YSc2GaN4 (P4/mmm) / GW (G0W0@PBE) / calculated energy gap: 0.95 eV
Al$_4$Mn$_8$Sc (No. 5) / PBE / net spin moment: 0.00 μB per atom
GaScYN$_3$ (No. 156) / PBE / directionally averaged hole effective mass (harmonic mean): 0.657 m_0
cobalt monoselenide (No. 194), under uniaxial strain of +0.5% in the [0001] direction / PBEsol / V/N: 14.0 Å^3/atom [expt.: unstrained CoSe (P63/mmc): volume = 15.12 Å³/atom (diffraction)]
SnCa$_6$O$_8$ (No. 225) / PBEsol / static ε$_r$: 12.1
tetragonal barium metatitanate / r2SCAN (remark: doubtful) / directionally averaged hole effective mass (harmonic mean): 1.230 m_0
IrNiCo$_{10}$ (No. 156) / PBE / net spin moment: 1.45 μB per atom
Ga$_3$AsSb$_2$ (No. 44) / PBE / lattice parameter along the a axis: 4.292 Å / b: 12.86 Å / unit-cell parameter c: 6.048 Å / theoretical density: 5.252 g/cc / nearest-neighbor distance averaged over all atoms: 2.562 Å / minimum distance from Ga to its nearest neighbors: 2.495 Å
CaMg2Bi2 (P-3m1) / PBE (remark: doubtful: it includes the strain energy of another functional's geometry) / formation energy: -0.55 eV per atom
HfVCN (No. 160), under uniaxial strain of +2% in the [1$\bar{1}$00] direction / PBEsol / average Poisson strain: -0.460 %
Al$_5$W (No. 182), under uniaxial strain of +0.8% in the [0001] direction / r2SCAN / lattice parameter along the a axis: 4.858 Å / unit-cell parameter c: 8.897 Å / theoretical density: 5.823 g/cc / nearest-neighbor distance averaged over all atoms: 2.748 Å / minimum distance from Al to its nearest neighbors: 2.746 Å / longest Al bond length in the first coordination shell: 2.836 Å [expt.: unstrained Al5W (P63): density = 5.742 g/cm³ (X-ray)]
Al$_3$Y$_2$N$_5$ (No. 71) / LDA (remark: doubtful: it includes the strain energy of another functional's geometry) / formation energy: -1.46 eV per atom
AlGaAsSb (No. 156) / PBE (remark: doubtful) / elastic stiffness c44: 25.93 GPa / Poisson's ratio (Voigt–Reuss–Hill average): 0.273 / theoretical Vickers hardness (H$_v$, empirical model): 4.232 GPa / v$_L$ (polycrystal): 4.460 km/s / speed of sound (shear waves, polycrystal): 2.493 km/s / Debye temperature from elastic wave velocities: 275.4 K
L11 NiCu / LDA / theoretical density: 9.740 g/cc / nearest-neighbor distance averaged over all atoms: 2.446 Å / lattice parameter along the a axis: 2.446 Å / unit-cell parameter c: 12.06 Å / ⟨d⟩ from the Cu site to its 12 NNs: 2.452 Å
FeCo (No. 38), under uniaxial strain of -1% in the [001] direction / PBE / density of states within about 0.2 eV of the Fermi energy: 0.888 states/eV per atom / spin polarization P close to the Fermi level: -63.53 % / largest atomic spin magnetic moment: 2.682 μ_B / ΔE vs. the undeformed cell: 1.007 meV atom⁻¹ / uniaxial normal stress (compression negative): -2.452 GPa [expt.: unstrained FeCo (ordered CsCl type, Pm-3m): ordered moment = 3.05 μB (for Fe, approximate)]
Sn$_2$SSe (No. 166) / PBEsol / V/N: 25.0 Å^3/atom
Ca3Au8 (Im-3m) / r2SCAN / lattice parameter along the a axis: 9.955 Å / theoretical density: 11.42 g/cc / nearest-neighbor distance averaged over all atoms: 2.848 Å / minimum distance from Ca to its nearest neighbors: 3.119 Å / longest Ca bond length in the first coordination shell: 3.548 Å
alpha-aluminum orthoarsenate / mBJ (remark: doubtful) / directionally averaged hole effective mass (harmonic mean): 5.138 m_0
ZnAl2O4 spinel (Fd-3m) / LDA / formation energy: -3.05 eV per atom [expt.: formation enthalpy = -2071.1 kJ/mol (cubic, 298 K)]
GaB$_6$As$_5$Sb$_2$ (No. 160) / PET-MAD-S 1.6 (machine-learned potential) (remark: without LO-TO splitting) / highest-frequency Γ mode without LO–TO splitting: 684 cm^-1
Pb$_3$IrLa (No. 107) / PBE (remark: without LO-TO splitting) / highest-frequency Γ mode without LO–TO splitting: 167 cm^-1
B2NP (P3m1) / PET-OMat-S (machine-learned potential) / polycrystalline shear modulus in the Voigt-Reuss-Hill approximation: 179.6 GPa / polycrystalline Young's modulus (Hill): 419.3 GPa / elastic stiffness c11: 426.5 GPa / elastic stiffness c12: 76.83 GPa / elastic stiffness c13: 75.83 GPa / elastic stiffness c33: 602.1 GPa
AlAg (No. 6) / PET-OMAD-S (machine-learned potential) / V/N: 16.1 Å^3/atom [expt.: AlAg (R-3m): volume = 17.18 Å³/atom (diffraction)]
Ni$_3$CdO$_4$ (No. 12) / PBEsol / minimum distance from Ni to its nearest neighbors: 2.017 Å / longest Ni bond length in the first coordination shell: 2.168 Å
MnP-type iron(III) phosphide (No. 62) / SevenNet-0 (machine-learned potential) (remark: doubtful: it relaxed to a cell whose proportions differ from the given one's by over 8%) / V/N: 11.4 Å^3/atom [expt.: volume = 11.80 Å³/atom (diffraction)]
Ba3RhNbO7 (I4mm), +2.4% biaxial strain in the (100) plane / WC / calculated energy gap: 0.00 eV
IrMnSi (No. 62), cell parameters taken from MnCoSi / PBE / net spin moment: 0.82 μB per atom
rock-salt thallium monochloride (No. 225) / AM05 / calculated E$_g$^dir: 2.224 eV [expt.: TlCl (CsCl structure, Pm-3m): smallest direct gap = 3.41 eV (4.2 K, X6+ to X6-)]
strontium titanium trioxide (No. 194), under biaxial strain of +2.4% in the (0001) plane / PBE / V/N: 13.1 Å^3/atom [expt.: unstrained SrTiO3 (Pm-3m): volume = 11.85 Å³/atom (diffraction)]
AlGa$_3$As$_4$ (No. 8), under biaxial strain of +1% in the (001) plane / PBEsol / ΔE vs. the undeformed cell: 1.831 meV atom⁻¹ / average in-plane stress (tensile positive): 1.276 GPa
Cd$_3$Se$_2$Te (No. 156), strained +3.6% in shear between [1$\bar{1}$00] and [11$\bar{2}$0] / PBE / ΔE vs. the undeformed cell: 2.039 meV atom⁻¹ / shearing stress (τ): 0.568 GPa
ZnEuTe$_2$ (No. 166) / PBE (remark: doubtful) / density of states within about 0.2 eV of the Fermi energy: 0.848 states/eV per atom / spin polarization P close to the Fermi level: 86.78 %